First-principles data

GGA-PBEsol run on In2Ga2SbAs3 [P4mm] finished: volume = 22.0 Å³ per atom
r²SCAN run on BaNiO2 [Cmcm] finished: volume = 15.7 Å³ per atom; vs measured: volume = 15.66 Å³/atom (diffraction)
r²SCAN+SOC run on V4Au [I4/m] finished: volume = 13.9 Å³ per atom
DFT-LDA run on SrSe2 [C2/c] finished: volume = 27.0 Å³ per atom
MACE-MPA-0 (machine-learned potential) run on Ga5Sb3N6As2 [P3m1] finished: volume = 16.7 Å³ per atom
HSE run on α-zinc pyrovanadate finished: volume = 13.5 Å³ per atom; vs measured: Zn2V2O7 (C2/m): volume = 12.71 Å³/atom (diffraction)
r²SCAN+D3(BJ) run on NaAgCdSiS2Se2 [P1] finished: volume = 23.9 Å³ per atom
r²SCAN run on Ga3AlPSb3 [Pmm2] finished: volume = 26.6 Å³ per atom
HSE run on HfScAu8Zn2 [P-1], under 4.5 GPa finished: volume = 17.0 Å³ per atom
rev-vdW-DF2 run on CdS (cadmium sulfide) [P3221] finished: volume = 22.0 Å³ per atom; vs measured: CdS (F-43m): volume = 24.81 Å³/atom (diffraction)
r²SCAN run on CsLiCdO2 [P3m1] finished: volume = 16.9 Å³ per atom
rev-vdW-DF2 run on PbTe (lead telluride) [P63/mmc], biaxial ε_∥ = -2.4%, (11-20) plane finished: volume = 35.9 Å³ per atom; vs measured: unstrained PbTe (Fm-3m): volume = 33.73 Å³/atom (diffraction)
TM run on Nb2Mo3 [R-3m], under 6 GPa finished: volume = 16.0 Å³ per atom
DFT-LDA run on NiCu3Ag2 [P-3m1] finished: volume = 12.7 Å³ per atom
DFT-LDA run on BaMgAu [P4/nmm] (remark: doubtful: it relaxed to a cell whose proportions differ from the given one's by over 8%) finished: volume = 27.3 Å³ per atom
HSE run on GaAlB3N5 [R3m], biaxial ε_∥ = +0.75%, (0001) plane finished: volume = 7.9 Å³ per atom